[PBE] CaIr2Al2 (space group P4/nmm): net magnetic moment μ = 0.0 μB/atom
[r²SCAN+rVV10] NaSnN (space group P63mc): mean atomic volume = 17 Å³/atom [experiment: volume = 17.44 Å³/atom (220 K, diffraction)]